First-principles data

| Crystal | Symmetry | Case | Method | Remark | Result | observed |
|---|---|---|---|---|---|---|
| CdZnSSe | #25 | - | PBE+D3 | - | V/N 23.7 Å³ per atom | - |
| BiO2 | P42/mnm | at 4 GPa | DFT (PBEsol) | - | V/N 15.0 Å³ per atom | BiO2 (P21/m) at ambient pressure: volume 23.80 Å³/atom (298 K, diffraction) |
| IrNiSi4 | #166 | P = 2 GPa | rVV10 | - | calculated bandgap energy 0.00 eV | - |
| In4Ga3AlN8 | #6 | under biaxial strain of +1% in the (001) plane | DFT (PBE) | - | d_max from Al to its first coordination shell 1.983 angstrom; εzz (z normal to the (001) plane) -0.801 % | - |
| Cu5F3Cl2 | #166 | P = 3 GPa | DFT (LDA) | - | V/N 11.6 Å³ per atom | - |
| InGa2P2As | P3m1 | at 6 GPa | GFN1-xTB (tight binding) | without LO-TO splitting | highest Γ-point phonon frequency 380 cm^-1 | - |
| CoNiGeSi | #26 | under biaxial strain of -1.5% in the (100) plane | PET-OMAD-S (machine-learned potential) | - | V/N 12.2 Å³ per atom | - |
| NiW | #123 | in the NiFe lattice | WC | - | magnetic moment per atom 0.00 μB per atom | - |
| LaGa3 | #221 | - | LDA+SOC | - | calculated bandgap energy 0.00 eV | - |
| PdNi3Si2 | #164 | - | DFT (PBE) | - | a 3.947 angstrom; c lattice constant 5.294 angstrom; ρ 7.874 g/cm³; average nearest-neighbor distance 2.389 angstrom | - |
| MnFeRuNi5 | #25 | - | PET-OMat-S (machine-learned potential) | - | V/N 11.5 Å³ per atom | - |
| Cs2Sn2Cl3Br3 | #115 | - | DFT (PBE) | - | average electron effective mass 0.17 m_0 | - |